DFT results

r²SCAN run on HfNb2B4 (Immm) finished: compression modulus = 269 GPa
r²SCAN run on AsIn3O7 (No. 11) finished: compression modulus = 188 GPa
r²SCAN run on Ca3Co2O7 (Cmc21) finished: compression modulus = 158 GPa
r²SCAN run on CaLaCd4 (Imm2) finished: compression modulus = 47 GPa
r2SCAN+rVV10 run on stibnite S3Sb2 finished: compression modulus = 29 GPa; vs expt.: bulk modulus = 27.2 GPa (300 K, synchrotron powder XRD)
r2SCAN+rVV10 run on Sr2Sn (Pnma) finished: compression modulus = 28 GPa
GGA-PBEsol run on Heusler Au2InZr finished: compression modulus = 144 GPa
r²SCAN run on K2O3Te (No. 147) finished: compression modulus = 27 GPa
r2SCAN+rVV10 run on LaAu3Si2 (Cmcm) finished: compression modulus = 123 GPa
r²SCAN run on half-Heusler NiSbTb (No. 216) finished: compression modulus = 99 GPa
r²SCAN run on Al7Ti6 (No. 83) finished: compression modulus = 117 GPa
r²SCAN run on B2CrNb2 (No. 127) finished: compression modulus = 267 GPa